Simulation summary

Calculations on Fr2TlYI6 [Fm-3m] with r2SCAN shifted to the HSE06 gap+SOC yield a direct-transition absorption onset at α = 10 × 10⁴ cm⁻¹ of 3.80 eV, a coefficient of direct absorption for 589 nm light of 0.00 per μm and an ideal PCE at 0.5 μm absorber thickness (direct transitions only) of 1.3 %.
Experiment gives SrTh2Se5 (P21/c) a volume of 26.64 Å³/atom (113 K, diffraction). With r2SCAN+rVV10, we obtain for SrTh2Se5 [P21/c] a V/N of 27.2 Å^3/atom.
With r2SCAN, we obtain for TaAu3Zn2 [P4/mmm] an imaginary part of the dielectric constant due to interband transitions at 0.5 eV of 93, an imaginary part of the dielectric constant due to interband transitions at 0.75 eV of 66, an imaginary part of the dielectric constant due to interband transitions at 1 eV of 41, an imaginary part of the dielectric constant due to interband transitions at 1.25 eV of 25, an imaginary part of the dielectric constant due to interband transitions at 1.5 eV of 14 and an imaginary part of the dielectric constant due to interband transitions at 2 eV of 9.3.
With r2SCAN, we obtain for MgCo3B2 [P6_422] a shortest B–B bond length of 1.90 Å, a Co–B nearest-neighbor distance of 2.00 Å and a Mg–B nearest-neighbor distance of 2.61 Å.
Calculations on Bi12AlO20 [I23] with r2SCAN yield a volume-normalized absorption cross section of a small nanosphere in water (400–700 nm) of 0.63 μm²/μm³ and a volume-normalized absorption cross section of a small nanosphere in water (700–1350 nm) of 1.4 μm²/μm³.
With r2SCAN, we obtain for ScTi4Fe5 [P4/mmm] (remark: metallic, and in good metals electrons carry most of the heat) a B/G ratio of 1.81, a vl of 7.06 km/s, a transverse wave speed cT of 3.98 km/s, an average sound velocity of 4.43 km/s, a Debye temperature of 560 K and a glass limit of κ_lat of 1.5 W/(m K).
Calculations on NiIrGa [C2/m] with r2SCAN yield a 3d-projected electron count per Ni site in the occupied bands of 8.8, a centre of gravity of the occupied Ni 3d states with respect to the Fermi energy of -1.94 eV, a 5d-projected electron count per Ir site in the occupied bands of 8.1, a centre of gravity of the occupied Ir 5d states with respect to the Fermi energy of -3.03 eV, a 4s-projected electron count per Ga site in the occupied bands of 1.1 and a centre of gravity of the occupied Ga 4s states with respect to the Fermi energy of -7.80 eV.
With r2SCAN, we obtain for TlCd3O4 [Pmn21] a visible light transmittance of a 10 nm film of 85 %, a width of the photon-energy range with hyperbolic dispersion of 0.26 eV and an absorptive part ε2 of the interband dielectric function averaged from 800 to 2500 nm of 0.92.
Calculations on La2Ni4PdSi3 [P-4m2] with r2SCAN yield a Ni–Si nearest-neighbor distance of 2.34 Å, a Ni–Pd nearest-neighbor distance of 2.48 Å and a La–Ni nearest-neighbor distance of 3.08 Å.
In experiments on CoTiO3 (R-3), the band gap is 2.28 eV. Calculations on CoTiO3 [R-3] with GW (G₀W₀@r2SCAN) yield a computed bandgap energy of 2.47 eV.
Calculations on Li3As [P6_3/mmc] with r2SCAN yield an average Bader volume of Li of 3.9 Å³ and an average Bader volume of As of 52.2 Å³.
Calculations on (C4H4N2)(C6H2O2F4) [P-1] with r2SCAN+rVV10 yield a mean Bader charge on carbon atoms of 0.59 e, a mean Bader charge on hydrogen atoms of 0.30 e, a mean Bader charge on oxygen atoms of -1.21 e, a mean Bader charge on nitrogen atoms of -1.30 e and a mean Bader charge on fluorine atoms of -0.68 e.
With r2SCAN, we obtain for GaCr3S6 [P3m1] an average Bader volume of Ga of 13.0 Å³, an average Bader volume of Cr of 9.6 Å³ and an average Bader volume of S of 23.8 Å³.
Calculations on La4Al3Sn [Pmm2] with r2SCAN yield a 5d-projected electron count per La site in the occupied bands of 2.1, a centre of gravity of the occupied La 5d states with respect to the Fermi energy of -1.30 eV, a 4f-projected electron count per La site in the occupied bands of 0.1, a centre of gravity of the occupied La 4f states with respect to the Fermi energy of -1.00 eV, a 3p-projected electron count per Al site in the occupied bands of 2.2 and a centre of gravity of the occupied Al 3p states with respect to the Fermi energy of -1.42 eV.
Calculations on K4UO5 [P-1] with r2SCAN yield a computed lowest direct bandgap including spin-orbit interaction of 2.17 eV.
Calculations on La3Al4Si2 [C2/m] with r2SCAN yield a 5d-projected electron count per La site in the occupied bands of 2.2, a centre of gravity of the occupied La 5d states with respect to the Fermi energy of -1.79 eV, a 4f-projected electron count per La site in the occupied bands of 0.1, a centre of gravity of the occupied La 4f states with respect to the Fermi energy of -1.71 eV, a 3p-projected electron count per Al site in the occupied bands of 2.2 and a centre of gravity of the occupied Al 3p states with respect to the Fermi energy of -2.57 eV.
With r2SCAN, we obtain for Y2MgHf [P4/mmm] a Fermi-level density of states of 0.51 per eV per atom.
With r2SCAN, we obtain for the 121Sb Mössbauer resonance in Zr5Al2Sb [I4/mcm] a Sb isomer shift δ (vs. InSb) of 2.31 mm/s, an eQV_zz(Sb) of -0.93 mm/s, a principal EFG component Vzz at the Sb site of 2.12 ×10²¹ V/m² and an EFG asymmetry parameter η at the Sb site of 0.00.
In experiments on FePO4 (P3121), the bulk modulus is 24.2 GPa (high-pressure neutron powder diffraction). With r2SCAN+U, we obtain for olivine FePO4 [Pnma] a pressure derivative of the band gap of -14.1 meV/GPa, a computed volume deformation potential of the band gap aV of 0.85 eV, a fractional change in magnetic moment per fractional change in volume of 0.04 and a bulk modulus −V(∂P/∂V) of 60.3 GPa.
Calculations on Mg3HfPt2 [Pmc2_1] with r2SCAN yield a V/N of 18.4 Å^3/atom.
Calculations on NaTlAs2O6 [C2/c] with r2SCAN yield a principal EFG component Vzz at the As site of -19.1 ×10²¹ V/m², an EFG asymmetry parameter η at the As site of 0.52, an unsigned quadrupole coupling constant (QCC) of As of 144 MHz and a position of the highest-frequency peak in the arsenic NQR spectrum of 75.1 MHz.
Calculations on AgMn5I12 [C2/m] with r2SCAN+U+rVV10 yield a Mn–I nearest-neighbor distance of 2.87 Å and an Ag–I nearest-neighbor distance of 2.90 Å.
Calculations on C20H26Cl6N6O4Pu [P-1] with r2SCAN+rVV10 yield a density of states effective mass for electrons of 31 mₑ, a CB effective density of states at room temperature of 4.3e+21 cm⁻³, an E_CB2 − E_CB1 of 0.00 eV, a valence band DOS mass of 23 mₑ, an effective density of states at the valence band edge at room temperature of 2.8e+21 cm⁻³ and an E(VB) − E(VB−1) of 1.11 eV.
With r2SCAN, we obtain for CaScCu4 [F-43m] an average Bader volume of Ca of 12.6 Å³, an average Bader volume of Sc of 12.7 Å³ and an average Bader volume of Cu of 17.4 Å³.